Computed values

Calculations on orthorhombic PdPt₅ in Cmmm (+1.5% shear strain between [001] and [100]) with DFT-PBEsol yield a softest optical mode frequency at q = 0 (negative if unstable) of 106.1 cm⁻¹. Calculations on Ba2AgAs in R3m with DFT-HSE06 yield a calculated smallest direct gap of 1.337 eV. Calculations on tetragonal Al₂CdZn₂ in I4/mmm (on the lattice of Zn2InAl2) with vdW-DF-cx yield a calculated energy gap of 0.00 eV. Calculations on pyrochlore Ta₂Ca₂O₇ (-4.5% uniaxial strain along [111]) with PET-OMat-S (machine-learned potential) yield an average volume per atom of 12.9 A^3/atom. When unstrained Ta2Ca2O7 (Fd-3m) is measured, the volume is 12.67 Å³/atom (diffraction).